Within r2SCAN meta-GGA, Mn2CoSi3 [P21] (remark: the magnetic order is undecided) is found to have a maximum on-site magnetic moment of 2.22 μB, a net magnetization of 0.00 T, an absolute spin polarisation at the Fermi level of 0.00 % and an energetic preference for ferromagnetism over the lowest-lying alternative ordering of -1 meV per magnetic atom. Within the learned potential PET-MAD, at its own relaxed structure and not DFT's, intermetallic Cu₅In [F-43m] is found to have a MLIP-relaxed volume of 13.32 Å³ per atom, an E_f (MLIP energies, MLIP-relaxed geometries) of 0.056 eV per atom and a MLIP energy above competing phases (MLIP-relaxed structures) of 80 meV atom⁻¹. Within r2SCAN meta-GGA, Mn4GaAl5 [C2/m] is found to have a magnetization M of 1.15 μ_B/atom. Ge2WO5 [C2] was studied in r2SCAN meta-GGA, where its calculated density equals 5.25 g cm⁻³, its energy above the lowest-energy combination of other phases equals 132 meV atom⁻¹ and its cohesive energy equals 5.46 eV per atom. CuTe₂Cl [P2₁/c] was studied in HSE06 hybrid DFT, where its calculated band gap equals 1.11 eV. Measurements on it find an optical gap of 1.2 eV (single crystal, 298 K, spectral reflectance). Within r2SCAN meta-GGA, the (0001) face of lanthanum scandium oxide (La₃ScO₆) [R-3] (remark: perhaps lowered by a distortion) is found to have a surface energy per unit area of 1.03 J/m². yttrium gallium germanide (YGa₃Ge) [P6₃mc] was studied in r2SCAN meta-GGA, where its cell volume per atom equals 21.7 Å³ per atom. Sc3Ag [I4/mcm] was studied in r2SCAN meta-GGA, where its cell volume per atom equals 22.1 Å³ per atom. Within r²SCAN+U, CrBF₆ [P2/c] is found to have a maximum on-site magnetic moment of 2.41 μB, a net magnetization of 0.00 T and an energetic preference for ferromagnetism over the lowest-lying alternative ordering of -43 meV per magnetic atom. V4NiGa3 [P-4m2] was studied in r2SCAN meta-GGA, where its calculated density equals 7.23 g cm⁻³, its energy above the lowest-energy combination of other phases equals 45 meV atom⁻¹, its cohesive energy equals 4.26 eV per atom and its N(E_F) equals 0.67 per eV per atom. scandium boride (Sc₂B) [P4₂/mnm] was studied in r2SCAN meta-GGA, where its magnetization M equals 0.33 μ_B/atom. Within r2SCAN meta-GGA, Fe₃NS₂ [I-4m2] is found to have a cell volume per atom of 15.5 Å³ per atom. Co2HfSnO6 [Pmn21] was studied in r²SCAN+U+rVV10, where its cell volume per atom equals 12.0 Å³ per atom. Ni3Pt [P63/mmc] (double counting: fixed, bands: r2scan, kelvin: 600) was studied in r²SCAN+DMFT at 600 K with a fixed double counting, paramagnetic, where its PM-state E_gap (DMFT) equals 0.0 eV, its max. long-lived local moment m_z (DMFT, PM phase) equals 0.29 μB and its largest DMFT instantaneous on-site magnetic moment (z component) equals 1.04 μB. Within r2SCAN meta-GGA, Ti12MnAl3 [P-6m2] is found to have a maximum on-site magnetic moment of 3.69 μB, a net magnetization of 0.00 T, an absolute spin polarisation at the Fermi level of 0.00 % and an energetic preference for ferromagnetism over the lowest-lying alternative ordering of -91 meV per magnetic atom. Within r²SCAN+U, lithium nickel oxide (Li₂NiO₂) [P-3m1] is found to have a cell volume per atom of 8.3 Å³ per atom. In the lab, Li2NiO2 (Immm) shows a volume of 9.39 Å³/atom (diffraction).